First-principles data

Task: estimate the SOGGA11 result for AlBN₂ in R3m ((0001) in-plane biaxial strain of +2%).
Answer: total energy per atom referenced to zero strain 11.17 meV per atom and average in-plane stress (tensile positive) 10.97 GPa

Q: What does DFT-r2SCAN give for Fe₃Zn in Pm3̄m?
A: The lowest zone-center optical phonon frequency (negative if imaginary) is 199.1 1/cm.

Task: estimate the r2SCAN+D3(BJ) result for InSb in Cmcm ((010) plane strained biaxially by +3.6%, remaining dimensions unchanged).
Answer: electronic DOS in a window of about ±0.4 eV centered on the Fermi energy 0.413 states/eV per atom

Task: estimate the PET-OMat-S (machine-learned potential) result for HfRu₂Ga in P4/mmm.
Answer: bulk modulus 195 GPa

Task: estimate the rVV10 result for CaSnBr₄ in C2/m (remark: without LO-TO splitting).
Answer: ω_max(Γ) 206 1/cm

Q: What does LDA+U give for Rb₃VO₄ in P4̄3m?
A: The lowest zone-center optical phonon frequency (negative if imaginary) is 30.32 1/cm.

Task: estimate the DFT-HSE06 result for Ir₂GeSb in Pmc2₁.
Answer: computed electronic band gap 0.00 eV

Task: estimate the r2SCAN+D4 result for ordered ZnS₀.₇₅Te₀.₂₅ in I4̄2m.
Answer: cell volume per atom 21.3 Å³/atom

As measured, Co2MnGa (Fm-3m) has an ordered moment of 3 μB (L21, for Mn).
Task: estimate the DFT (LDA) result for Heusler Co2MnGa in Fm-3m.
Answer: electronic DOS in a window of about ±0.2 eV centered on the Fermi energy 0.587 states/eV per atom, ⟨vF⟩ 1.842 10⁵ m/s, spin polarization around the Fermi energy 76.78 % and maximum atom-resolved spin moment 2.581 μB

Task: estimate the DFT-HSE06 result for ZrZn₅ in Cmmm (remark: without LO-TO splitting).
Answer: ω_max(Γ) 224 1/cm

Experimentally, LaScO3 (Pnma) has a refractive index of 2.15 (film, ellipsometry at 400 nm).
Q: What does DFT-PBEsol give for LaScO₃ in P6̄m2?
A: The average electronic part of the relative permittivity is 4.006 and the zero-frequency electronic refractive index (directional average) is 2.002.

Q: What does DFT-r2SCAN give for Mg3HgS2Se2 in Pmm2?
A: The ω_max(Γ) of the simulation cell is 343.6 1/cm.

Task: estimate the PET-MAD-S 1.6 (machine-learned potential) result for Pb₃CdSe₂Te₂ in R3m (remark: without LO-TO splitting).
Answer: ω_max(Γ) 147 1/cm

Task: estimate the EAM (force field) result for Mg₃Pd₆Ag₂Au in C2/m ((001) in-plane biaxial strain of -0.8%) (remark: doubtful: it relaxed to a cell whose proportions differ from the given one's by over 8%; without LO-TO splitting).
Answer: ω_max(Γ) 348 1/cm

Q: What does DFT-r2SCAN give for NaP3 in I4/mcm (remark: without LO-TO splitting)?
A: The ω_max(Γ) is 799 1/cm.

Q: What does DFT-PBEsol give for TaCu₂Al in P4/mmm (at the lattice parameters of TaCo₂Al)?
A: The ⟨vF⟩ is 5.905 10⁵ m/s.

Q: What does DFT-HSE06 give for Ag2AlBS4 in I-4?
A: The computed minimum direct band gap is 3.405 eV.

Task: estimate the DFT-PBEsol result for ordered CuIn₀.₅Al₀.₅S₂ in I4̄2m (remark: doubtful).
Answer: average electronic part of the relative permittivity 8.292 and zero-frequency electronic refractive index (directional average) 2.880

Task: estimate the EAM (force field) result for TiNi₃Pt in Cm.
Answer: transverse elastic wave velocity in the polycrystal 2.071 km/s and θD^el 298.6 K

Q: What does DFT-HSE06 give for MgLa₂ in Cmcm ((001) in-plane biaxial strain of -0.5%)?
A: The cell volume per atom is 34.1 Å³/atom.

Task: estimate the mBJ result for LuAgS₂ in C2.
Answer: computed electronic band gap 2.28 eV

Q: What does HSEsol give for Nb4Co4Ga2BiSb in I-4?
A: The cell volume per atom is 16.0 Å³/atom.

Q: What does DFT-HSE06 give for HfTi₄Mn in C2/m?
A: The θD^el is 440.1 K.

Task: estimate the DFT-PBEsol result for LaPd₂ in Fd3̄m.
Answer: cell volume per atom 19.3 Å³/atom